Calculated properties

Formula; Symmetry; Functional; Volume [Å³/atom]; lab value
TiAl3-type Pd₃Ta; -; PET-MAD (a learned potential that was trained on r2SCAN), at its own relaxed structure and not DFT's; 15.2; volume = 15.01 Å³/atom (diffraction)
GaZr₂; I4/mcm; PBE; 20.5; volume = 20.39 Å³/atom (diffraction)
MnP-type PdGe; -; PBE; 16.6; volume = 15.75 Å³/atom (diffraction)
Cr2GeC MAX phase; P63/mmc; BEEF-vdW; 11.4; -
Y3Fe5O12; Ia-3d; HSE06+D3; 11.6; volume = 11.85 Å³/atom (diffraction)
PrScO3; Pnma; PBE+D3; 13.1; volume = 13.01 Å³/atom (298 K, diffraction)
Bi₂Mg₂Ca; P-3m1; r2SCAN+rVV10; 29.7; volume = 29.76 Å³/atom (diffraction)
Rh₂Si; Pnma; r2SCAN+D3; 12.9; -
Cu₂CeSi₂; I4/mmm; optB86b-vdW; 16.2; volume = 16.59 Å³/atom (198 K, diffraction)
InPS₄; I-4; PBEsol; 23.9; volume = 23.87 Å³/atom (diffraction)
stannite-type ZnCu₂GeSe₄; -; r2SCAN+rVV10; 21.5; volume = 21.73 Å³/atom (diffraction)
chernovite-(Y) (YAsO₄); -; BEEF-vdW; 13.6; volume = 12.40 Å³/atom (diffraction)
In₂SrAs₂; P6₃/mmc; rVV10; 29.7; -
CuLaOSe; P4/nmm; revPBE; 18.9; volume = 18.19 Å³/atom (diffraction)
marcasite RuP₂; -; optB86b-vdW; 14.6; volume = 14.42 Å³/atom (diffraction)
SnCdTl₂Se₄; I-42m; LDA; 25.9; -